GGA-PBEsol gives C$_{3}$GeSi$_{3}$Sn (space group Cm) a lowest optical phonon at the zone centre (negative if imaginary) of 150.5 cm⁻¹.

GGA-PBEsol gives Se$_{2}$TeZn$_{3}$ (space group Imm2) a mean electron effective mass of 0.09 electron masses.

r2SCAN+D3(BJ) predicts that ZrSnBr8 (space group P2) (remark: doubtful) has a mean electron effective mass of 2.31 electron masses.

AM05 predicts that PtRu (space group P4/mmm) has a volume of 14.0 Å³ per atom.

PET-MAD-S 1.6 (machine-learned potential) gives Ag$_{2}$Al$_{4}$CuIr (space group P3m1) a bulk modulus of 123 GPa.

PET-OMat-S (machine-learned potential) gives BaRhIrSn2 (space group I-4m2) a volume of 24.7 Å³ per atom.

GGA-PBEsol gives NbTa2Mo5 (space group I4/mmm) a lowest optical phonon at the zone centre (negative if imaginary) of 144.8 cm⁻¹, a resistivity from phonons at 300 K (in the basal plane) of 4.385 μΩ cm, a resistivity from phonons at 300 K (along c) of 4.358 μΩ cm, an electron-phonon coupling constant λ of 0.250 and an electrons' mean free path at 300 K of 18.35 nm.

GGA-PBEsol gives Rb2CdF2Br2 (space group I4/mmm) a bulk modulus of 23 GPa.

RS-DDH gives ordered Cs$_{0.5}$Rb$_{0.5}$BiS$_{2}$ (space group C2) (sheared by +2.4% between the [100] and [010] axes) a calculated smallest direct gap of 3.312 eV.

PBEsol+U predicts that AgAuEu$_{2}$Mg$_{4}$ (space group Amm2) (remark: doubtful: it includes the strain energy of another functional's geometry) has an energy of mixing from EuMg2Au and EuMg2Ag in the Cmcm structure of 1.107 meV/atom.

r²SCAN predicts that AlGaTe$_{3}$ (space group Cc) (biaxially strained by -1% in the (100) plane) (remark: without LO-TO splitting) has a highest zone-center phonon frequency of 341 cm⁻¹.

GGA-PBEsol predicts that Ti2Ag (space group I4/mmm) (+2% uniaxial strain along [100], other dimensions held) has a calculated band gap of 0.00 eV.

HSE06 predicts that Ca2RhLiN (space group P4/mmm) has an elastic constant C33 of 271.9 GPa, an elastic constant C44 of 30.00 GPa, a Poisson's ratio (Hill average) of 0.258, a longitudinal speed of sound in a polycrystal of 5.837 km/s, a transverse speed of sound in a polycrystal of 3.332 km/s and an elastic Debye temperature of 410.1 K.

HSE06 predicts that RbVCl3 (space group P63/mmc) (on the lattice of CsVCl3) has a largest spin moment on one atom of 2.647 μB. In the lab, unstrained RbVCl3 (P63/mmc) shows an ordered moment of 2.31 μB (for V, neutron diffraction).

GGA-PBEsol predicts that AlIr$_{4}$Sc$_{3}$ (space group Im$\bar{3}$m) has a formation energy of -0.99 eV per atom.

PET-MAD-S 1.6 (machine-learned potential) gives MgSrZn$_{4}$ (space group P6/mmm) a volume of 20.3 Å³ per atom.